Compound, Space group, System, Functional, Remark, Highest-frequency Γ mode without LO–TO splitting [cm-1], lab value
TaWTe4, P-6m2, -, rVV10, without LO-TO splitting, 221, -
alpha-Sn, "Fd-3m, cubic", -, DFT (PBE), without LO-TO splitting, 174, "Sn (diamond cubic (alpha-Sn), Fd-3m): highest zone-centre phonon 198 cm⁻¹ (film, 300 K, Raman spectroscopy)"
InGaB2N4, P3m1, -, r2SCAN meta-GGA, without LO-TO splitting, 1243, -
Sr₄RhTaO₈, "C2/m, monoclinic", -, SevenNet-0 (machine-learned potential), without LO-TO splitting, 746, -
Co₂NiCu₃, "P-3m1, trigonal", -, MACE-MPA-0 (machine-learned potential), without LO-TO splitting, 248, -
Zn₅C₂Te, "P-62m, hexagonal", -, BLYP+D3, without LO-TO splitting, 783, -
MgAlCH, "P4/mmm, tetragonal", +1.5% strain applied along the [110] axis, SevenNet-0 (machine-learned potential), without LO-TO splitting, 1147, -
trigonal BaSi₂, "P-3m1, trigonal", -, PET-OMat-S (machine-learned potential), without LO-TO splitting, 387, "BaSi2 (orthorhombic, Pnma): highest zone-centre phonon 486 cm⁻¹ (film, Raman microscopy)"
ZnSiN₂, "R3m, rhombohedral", -, PET-OMAD-S (machine-learned potential), without LO-TO splitting, 1008, -
Sc2Te3, C2/c, "+3% biaxial strain in the (001) plane, other dimensions held", DFT (PBEsol), without LO-TO splitting, 211, -
TaMoS₄, "P-6m2, hexagonal", -, r2SCAN+D3(BJ)-ATM, without LO-TO splitting, 454, -
SnSiO₄, "Cmmm, orthorhombic", (010) plane strained biaxially by +0.75%, DFT (PBEsol), without LO-TO splitting, 812, -
TiWO₅, "I4mm, tetragonal", -, SevenNet-l3i5 (machine-learned potential), without LO-TO splitting, 958, -
GeZnO2, P3m1, -, MACE-MPA-0 (machine-learned potential), without LO-TO splitting, 508, -
Mg₂HfGeO₆, "R3, rhombohedral", -, MACE-MPA-0 (machine-learned potential), without LO-TO splitting, 666, -
Sc₅AlN₆, "C2/m, monoclinic", -, PET-MAD-S 1.6+D3(BJ) (machine-learned potential), without LO-TO splitting, 717, -
Co4NiSi10, Immm, -, PET-OMat-S (machine-learned potential), without LO-TO splitting, 386, -
Cd₃Se₂Te, "P3m1, trigonal", -, bond-order (force field), without LO-TO splitting, 219, -
MoSTe, "R3m, rhombohedral", at a pressure of 2 GPa, DFT-LDA, without LO-TO splitting, 429, -
TiZr2VSi4, Pmm2, -, PET-OMat-S (machine-learned potential), without LO-TO splitting, 380, -
KBaZrNbO₆, "F-43m, cubic", (001) plane strained biaxially by +0.8%, DFT (PBEsol), without LO-TO splitting, 822, -
Heusler TiCo2Sn, Fm-3m, -, r2SCAN meta-GGA, without LO-TO splitting, 235, -
In2PAs, P-4m2, -, DFT (PBEsol), without LO-TO splitting, 298, -
KBiO2, R-3m, at 5 GPa, DFT (PBE), without LO-TO splitting, 411, -